formula; space group; case; theory; average volume per atom [Å³ per atom]; measured
tetragonal GaAl6Sb7; I-4m2; -; r2SCAN; 29.4; -
AlCl3; R-3; at 6 GPa; HSE06+D3; 19.0; AlCl3 (C2/m) at ambient pressure: volume 22.09 Å³/atom (diffraction)
orthorhombic Rb2LiBi; Cmcm; (001) plane strained biaxially by -1%; vdW-DF-C09; 39.3; -
monoclinic Ti2MoGe2; C2/m; -; PET-MAD-S 1.6 (machine-learned potential); 15.9; -
rhombohedral CsBiTe2; R-3m; -; LDA; 38.6; -
cubic Mn3Co; Pm-3m; -; MEAM (force field); 11.9; -
ZrIr2Zn; P4/mmm; -; vdW-DF3-opt1; 15.4; -
tetragonal Au2ZnGeTe4; I-4; -; r2SCAN; 29.9; -